Zn4ScGaO7 [P6_3/mmc, no. 194]; MACE-MPA-0+D3(BJ) (machine-learned potential); lowest Γ-point phonon frequency excluding acoustic modes (imaginary reported as negative): 23.93 cm⁻¹
CrPt2In [P4/mmm]; SCAN; net magnetic moment μ: 0.00 μ_B/atom
ordered MgS0.2Se0.2Te0.6 [R3m, no. 160], uniaxial strain ∥ [1-100]: +2.4%; r2SCAN; mh* (harmonic average over directions): 0.551 mₑ; energy relative to the unstrained structure: 2.330 meV/atom; uniaxial stress (tension positive): 1.073 GPa
InVF6 [Fm-3m, no. 225]; r2SCAN; calculated band gap Eg: 0.00 eV
ordered Mg0.25Hg0.25Zn0.5Te [Amm2, no. 38], -1% equibiaxial strain in (010); MN12-SX; calculated band gap Eg: 1.36 eV
ordered Ta0.5Nb0.5SiP [Pm, no. 6]; PBEsol; mean NN distance: 2.524 Å; mean first-shell distance at the Si site: 2.907 Å
Au8In2Bi [P-1]; r2SCAN; a: 5.224 Å; b-axis lattice constant: 5.721 Å; length of lattice vector c: 8.024 Å; calculated density: 15.03 g cm⁻³; mean NN distance: 2.849 Å; minimum first-shell distance around Au: 2.764 Å
ruthenium monosilicide [P4/nmm, no. 129]; GW (G₀W₀@PBEsol); calculated band gap Eg: 0.00 eV; vs lab value: RuSi (P213): band gap = 0.31 eV (activated resistivity)
LaV2O6 [C2/m], -1.5% biaxial strain in the (010) plane; vdW-DF2; net magnetic moment μ: 0.11 μ_B/atom
NbPdTe4 [Cm, no. 8]; r2SCAN+rVV10; calculated density: 7.453 g cm⁻³; mean NN distance: 2.705 Å; a: 13.99 Å; b-axis lattice constant: 3.813 Å; length of lattice vector c: 6.501 Å; β (conventional cell): 114.3 degrees
CrRh [Pmma, no. 51], strained +1.8% in shear between [010] and [001]; LAK; near-Fermi-level density of states (DOS, window half-width ≈ 0.2 eV): 1.043 states/eV per atom; mean Fermi speed: 3.505 10⁵ m/s
Hf2TeSeH2Br2 [Pm, no. 6]; DD-RSH-CAM; calculated minimum direct band gap: 2.637 eV; median of the optical transition energies: 5.969 eV
C8H16N2O8S2 [P-1, no. 2]; r2SCAN+D3(BJ); calculated minimum direct band gap: 3.723 eV
B2S2O9 [C2]; LDA; me*: 1.03 mₑ
TiRu3Al5 [Imm2, no. 44]; MS2; near-Fermi-level density of states (DOS, window half-width ≈ 0.2 eV): 0.422 states/eV per atom
CaTl2As2 [P63/mmc]; PBEsol; bulk modulus K: 43 GPa